Simulation summary

SevenNet-0 (machine-learned potential) predicts that Al$_{4}$Ga$_{2}$PNAs$_{4}$ (C222) (remark: without LO-TO splitting) has a highest phonon wavenumber at q = 0 (without LO–TO splitting) of 400 cm-1.

GGA-PBEsol gives ordered Mg$_{0.5}$Zn$_{0.5}$O (Pmmn) (+1% biaxial strain parallel to (010)) (remark: without LO-TO splitting) a highest phonon wavenumber at q = 0 (without LO–TO splitting) of 512 cm-1.

EAM (force field) predicts that Ta$_{3}$W$_{4}$ (R3) (remark: without LO-TO splitting) has a highest phonon wavenumber at q = 0 (without LO–TO splitting) of 197 cm-1.

GGA-PBEsol gives Cs$_{2}$FBr (Fm-3m) (remark: without LO-TO splitting) a highest phonon wavenumber at q = 0 (without LO–TO splitting) of 108 cm-1.

GGA-PBEsol predicts that SrSc2ZrO6 (R32) (remark: without LO-TO splitting) has a highest phonon wavenumber at q = 0 (without LO–TO splitting) of 725 cm-1.

CHGNet 0.3.0 (machine-learned potential) gives L10 NiFe (uniaxially strained by +1.5% along [001]) (remark: without LO-TO splitting) a highest phonon wavenumber at q = 0 (without LO–TO splitting) of 165 cm-1.

PET-MAD-S 1.6 (machine-learned potential) predicts that B2 MgSc (uniaxially strained by +2% along [110]) (remark: without LO-TO splitting) has a highest phonon wavenumber at q = 0 (without LO–TO splitting) of 277 cm-1.

DFT-LDA predicts that ordered AlSe$_{0.5}$S$_{0.5}$ (P-6m2) (remark: without LO-TO splitting) has a highest phonon wavenumber at q = 0 (without LO–TO splitting) of 487 cm-1.

PET-MAD-S 1.6+D3(BJ) (machine-learned potential) gives Al4SbAs3 (P-43m) (remark: without LO-TO splitting) a highest phonon wavenumber at q = 0 (without LO–TO splitting) of 386 cm-1.

rev-vdW-DF2 predicts that SrPbPI (Pmm2) (remark: without LO-TO splitting) has a highest phonon wavenumber at q = 0 (without LO–TO splitting) of 267 cm-1.

GGA-PBEsol predicts that a two-dimensional (2D) nanosheet of ordered In$_{0.5}$Ga$_{0.5}$S (using the InGaSe$_{2}$ cell parameters) (remark: without LO-TO splitting) has a highest phonon wavenumber at q = 0 (without LO–TO splitting) of 301 cm-1.

r²SCAN gives MgSn (R-3m) (remark: without LO-TO splitting) a highest phonon wavenumber at q = 0 (without LO–TO splitting) of 260 cm-1.

PET-MAD-S 1.6 (machine-learned potential) gives CoNiSi$_{4}$ (P4/mmm) (+2% biaxial strain in (001), no Poisson relaxation) (remark: without LO-TO splitting) a highest phonon wavenumber at q = 0 (without LO–TO splitting) of 401 cm-1.

GGA-PBEsol gives full-Heusler MnRu$_{2}$Ge (remark: not the ground state; without LO-TO splitting) a highest phonon wavenumber at q = 0 (without LO–TO splitting) of 255 cm-1.

GGA-PBEsol gives ordered Cd$_{0.5}$Zn$_{0.5}$Se (R3m) (+1.5% biaxial strain parallel to (0001)) (remark: without LO-TO splitting) a highest phonon wavenumber at q = 0 (without LO–TO splitting) of 209 cm-1.

PBEsol+D3(BJ) predicts that a sheet of CdH2O2 (remark: without LO-TO splitting) has a highest phonon wavenumber at q = 0 (without LO–TO splitting) of 3664 cm-1.

PBEsol+D3(BJ)-ATM gives α-quartz SiO$_{2}$ (+2% biaxial strain parallel to (0001)) (remark: without LO-TO splitting) a highest phonon wavenumber at q = 0 (without LO–TO splitting) of 1133 cm-1. As measured, unstrained SiO2 (P3221) has a highest zone-centre phonon of 1157 cm⁻¹ (1.5 K, infrared reflectivity fit).

MACE-MPA-0 (machine-learned potential) predicts that CaZnTi2O6 (P4/mmm) (remark: without LO-TO splitting) has a highest phonon wavenumber at q = 0 (without LO–TO splitting) of 778 cm-1.

MACE-MPA-0 (machine-learned potential) predicts that a two-dimensional (2D) nanosheet of GaSe (-0.8% equibiaxial in-plane strain) (remark: without LO-TO splitting) has a highest phonon wavenumber at q = 0 (without LO–TO splitting) of 284 cm-1.

GGA-PBEsol gives Al2Cu (P-3m1) (+1% biaxial strain in the (0001) plane) (remark: without LO-TO splitting) a highest phonon wavenumber at q = 0 (without LO–TO splitting) of 342 cm-1.

PET-MAD-S 1.6 (machine-learned potential) gives AlB$_{4}$P$_{5}$ (R3m) (remark: without LO-TO splitting) a highest phonon wavenumber at q = 0 (without LO–TO splitting) of 785 cm-1.

GGA-PBE gives HgTe (F-43m) (remark: without LO-TO splitting) a highest phonon wavenumber at q = 0 (without LO–TO splitting) of 98 cm-1. When HgTe (zinc blende, F-43m) is measured, the highest zone-centre phonon is 116 cm⁻¹ (film, 1.5 K, resonant Raman scattering).

PET-OMAD-S (machine-learned potential) gives BaSrTi$_{2}$O$_{6}$ (P4mm) (uniaxially strained by +1.2% along [100]) (remark: without LO-TO splitting) a highest phonon wavenumber at q = 0 (without LO–TO splitting) of 743 cm-1.

r²SCAN gives ordered Zr$_{0.25}$Ti$_{0.75}$O$_{2}$ (P2/m) (-2% biaxial strain parallel to (010)) (remark: without LO-TO splitting) a highest phonon wavenumber at q = 0 (without LO–TO splitting) of 841 cm-1.